CoNbTi2 in P4/mmm, tetragonal was studied in r2SCAN meta-GGA, where its volume per atom equals 15.2 A^3/atom.
Within PET-OMat-S (machine-learned potential), ordered CoGe0.2Si0.8 in P4/m, tetragonal is found to have a volume per atom of 11.2 A^3/atom.
Cs2PbGeSb2 in Cm was studied in HSE06 hybrid DFT, where its volume per atom equals 40.0 A^3/atom.
IrTi3O in Cmcm, orthorhombic was studied in r2SCAN meta-GGA, where its volume per atom equals 13.4 A^3/atom.
Within r2SCAN meta-GGA, ScSeS in P-1, triclinic is found to have a volume per atom of 21.5 A^3/atom.
Ga2ZnMgSr in I-4m2, tetragonal was studied in DFT (PBEsol), where its volume per atom equals 21.4 A^3/atom.
Within PET-OMat-S (machine-learned potential), AgCuPd2Ca4P4 in Imm2, orthorhombic is found to have a volume per atom of 20.1 A^3/atom.
In experiments on Sn5Sr3 (Cmcm), the volume is 30.90 Å³/atom (diffraction). Sn5Sr3 in Cmcm, orthorhombic was studied in HSE06 hybrid DFT, where its volume per atom equals 31.7 A^3/atom.
Au2Pd10SbAs in I4/mmm, tetragonal was studied in SevenNet-l3i5 (machine-learned potential), where its volume per atom equals 17.1 A^3/atom.
SnAg5 in R32, rhombohedral was studied in HISS+SOC, where its volume per atom equals 18.5 A^3/atom.
In the lab, TiP2S6 (Fdd2) shows a volume of 24.13 Å³/atom (diffraction). Within PET-MAD-S 1.6+D3(BJ) (machine-learned potential), TiP2S6 in R3, rhombohedral is found to have a volume per atom of 22.0 A^3/atom.
VCo6Ge6 in P6/mmm was studied in PET-OMat-S (machine-learned potential), where its volume per atom equals 12.9 A^3/atom.